{"formula": "tungsten(IV) sulfide (WS2)", "case": "ultrathin sheet, strained +0.8% along both in-plane axes", "xc": "WC", "remark": "without LO-TO splitting", "highest phonon wavenumber at q = 0 (without LO–TO splitting) [cm-1]": 432}
{"formula": "trigonal Mg2Pb2Li2O5", "sg": "P-3m1, no. 164", "xc": "MACE-MPA-0 (machine-learned potential)", "remark": "without LO-TO splitting", "highest phonon wavenumber at q = 0 (without LO–TO splitting) [cm-1]": 538}
{"formula": "hcp elemental cadmium", "case": "(0001) plane strained biaxially by -2%", "xc": "MACE-MPA-0 (machine-learned potential)", "remark": "without LO-TO splitting", "highest phonon wavenumber at q = 0 (without LO–TO splitting) [cm-1]": 82}
{"formula": "cotunnite-type lead dibromide", "sg": "Pnma, no. 62", "xc": "GGA-PBEsol", "remark": "without LO-TO splitting", "highest phonon wavenumber at q = 0 (without LO–TO splitting) [cm-1]": 145}
{"formula": "orthorhombic Si2P2O", "sg": "Cmc2_1, no. 36", "xc": "SevenNet-l3i5 (machine-learned potential)", "remark": "without LO-TO splitting", "highest phonon wavenumber at q = 0 (without LO–TO splitting) [cm-1]": 765}
{"formula": "In3GaSe4", "sg": "Cmmm", "xc": "r²SCAN", "remark": "without LO-TO splitting", "highest phonon wavenumber at q = 0 (without LO–TO splitting) [cm-1]": 147}
{"formula": "α-cobalt metal", "case": "(0001) plane strained biaxially by -0.8%", "xc": "GGA-PBE", "remark": "without LO-TO splitting", "highest phonon wavenumber at q = 0 (without LO–TO splitting) [cm-1]": 234}
{"formula": "rutile tin(IV) oxide", "case": "12 GPa", "xc": "MACE-MPA-0+D3(BJ) (machine-learned potential)", "remark": "without LO-TO splitting", "highest phonon wavenumber at q = 0 (without LO–TO splitting) [cm-1]": 801, "measured": "SnO2 (rutile, P42/mnm) at ambient pressure: highest zone-centre phonon 779.2 cm⁻¹ (powder, Raman)"}